Computed values

CdAg2GeS2Te2 (Fmm2) | HISS | volume: 27.2 A^3/atom
Hg4CdS3Te2 (Cm) | SevenNet-l3i5 (machine-learned potential) | volume: 30.5 A^3/atom
AlNi2Mg (P4/mmm) | PET-OMat-S (machine-learned potential) | volume: 13.0 A^3/atom
AgLaO2 (P63/mmc) | WC | volume: 19.1 A^3/atom
TiGeTe (P4/nmm) | vdW-DF3-opt2 (remark: doubtful: it relaxed to a cell whose proportions differ from the given one's by over 8%) | volume: 19.8 A^3/atom
Mg3CdS3Se (Cm) | PBEsol | volume: 23.9 A^3/atom
KLiCu2Br4 (I222) | r2SCAN | volume: 27.8 A^3/atom
AlCu2Ba (R-3m), +0.75% [0001] uniaxial strain | HSE06 | volume: 23.7 A^3/atom
HfAuCoZn (F-43m) | SCAN (remark: not the ground state) | volume: 15.4 A^3/atom
Cs4SiGeS6 (Cm), at p = 8 GPa | r2SCAN | volume: 26.3 A^3/atom
In4AuAgNi2Cu2 (Cm) | r2SCAN | volume: 17.4 A^3/atom
ZnV2O6 (zinc metavanadate) (Amm2) | HSE06 | volume: 14.9 A^3/atom; vs observed: ZnV2O6 (C2): volume 11.07 Å³/atom (diffraction)
RhBiSe (P213), at 10 GPa | PBEsol | volume: 19.2 A^3/atom
AlSc4Mg3 (P4/mmm) | PBEsol | volume: 21.6 A^3/atom
MoTa7 (P4/mmm) | PET-OMat-S (machine-learned potential) | volume: 17.9 A^3/atom
hcp barium, hexagonal close-packed starting structure | r2SCAN | volume: 65.9 A^3/atom; vs observed: Ba (Im-3m): volume 62.50 Å³/atom (5 K, diffraction)
K4OBrI (I4mm) | HSE06 | volume: 33.7 A^3/atom
half-Heusler BiCoZr | r2SCAN | volume: 19.7 A^3/atom
Al5AsSb4 (R3m) | PET-OMAD-S (machine-learned potential) | volume: 27.8 A^3/atom
GeSi4C4Sn (I-4) | r2SCANh | volume: 13.0 A^3/atom
AuZr4Hf (P4/mmm) | PET-OMAD-S (machine-learned potential) | volume: 21.2 A^3/atom
GaAlIn2Te4 (C2) | PBEsol | volume: 32.2 A^3/atom
PbBrI (P21/m), -2% biaxial strain parallel to (100) | rVV10 | volume: 39.1 A^3/atom
AgGeNO (Pmc21) | PBEsol | volume: 14.8 A^3/atom